## In4Sn in C2/m, (001) biaxial strain, ε = +1.5%
DFT-HSE06 results
calculated energy band gap: 0.00 eV

## Zr8Ni3Ge in P422, on the lattice of Zr8Si3Ge
DFT (LDA) results
calculated energy band gap: 0.00 eV

## Cs3Au2Br in P4/mmm
HSE12 results
calculated energy band gap: 2.08 eV

## KBiSe2 in R3m
DD-RSH-CAM results
calculated energy band gap: 1.70 eV
measured: KBiSe2 (R-3m): band gap 1.09 eV (powder, diffuse reflectance)